Simulation summary

Within DFT-LDA, ScHfIrCo intermetallic (#216) (+2% biaxial strain in the (110) plane) is found to have a density of states within about 0.2 eV of the Fermi level of 0.755 states/eV per atom, a mean Fermi velocity of 3.793 10⁵ m/s, a spin polarisation near the Fermi level of -5.93 %, a largest spin moment on one atom of 0.346 μB, an energy relative to the unstrained cell of 8.870 meV/atom and a mean in-plane stress, positive in tension of 4.560 GPa.
In experiments on C5H5Br2N (Pca21) at ambient pressure, the volume is 13.59 Å³/atom (293 K, diffraction). Within r2SCAN+rVV10, C5H5Br2N (Pca21) (at 6 GPa) is found to have a volume of 10.4 Å³/atom.
Within hybrid DFT (HSE06), UIrAl intermetallic (#189) is found to have a theoretical band gap of 0.00 eV.
YCo2Ge2 (I4/mmm) was studied in rev-vdW-DF2+U+SOC, where its density of states within about 0.2 eV of the Fermi level equals 0.653 states/eV per atom.